HSE06@PBE predicts that Ca₃CdCl₁₂Rb₄ in Im3̄m, No. 229 (-0.75% strain applied along the [001] axis) has a theoretical band gap E_g of 6.19 eV.
GLLB-SC predicts that Al₄O₈SnZn in C2/m, No. 12 ((001)-plane biaxial strain: +1.5%) has a theoretical band gap E_g of 1.69 eV.
PBE predicts that O₆Sr₂TiZr in Amm2, No. 38 has a theoretical band gap E_g of 2.83 eV.
PW91 predicts that lanthanum scandate in P3m1, No. 156 has a theoretical band gap E_g of 3.47 eV. As measured, LaScO3 (Pnma) has a band gap of 6.0 eV (onset of optical conductivity).
GW (G0W0 from PBE) gives marcasite iron(II) disulfide in Pnnm, No. 58 ((001) plane strained biaxially by +2%, remaining dimensions unchanged) a theoretical band gap E_g of 0.64 eV.
r2SCAN gives Al2O3 in R-3 (+1.6% biaxial strain in the (0001) plane) a theoretical band gap E_g of 6.21 eV. When unstrained Al2O3 (α, R-3c) is measured, the band gap is 8.7 eV (single crystal).
MS2 gives cubic RbPbI3 in Pm-3m a theoretical band gap E_g of 1.31 eV.
vdW-DF-cx predicts that AgSe₆Ti₃ in P3̄m1, No. 164 has a theoretical band gap E_g of 0.00 eV.
mBJ gives rock-salt GeSe in Fm-3m (at 4.5 GPa) a theoretical band gap E_g of 0.00 eV. When GeSe (Pnma) at ambient pressure is measured, the band gap is 1.0 eV (single crystal, optical absorption).
PBE gives N₅Sc₃Y₂ in R3̄m, No. 166 ((0001)-plane biaxial strain: -4.5%) a theoretical band gap E_g of 0.00 eV.
PBEsol predicts that AsCoRh in Pnma, No. 62 (+2.4% strain applied along the [010] axis) has a theoretical band gap E_g of 0.00 eV.
GFN1-xTB (tight binding) predicts that ordered WSe₀.₂₅S₁.₇₅ in Cm, No. 8 ((100)-plane biaxial strain: -1.2%) has a theoretical band gap E_g of 1.84 eV.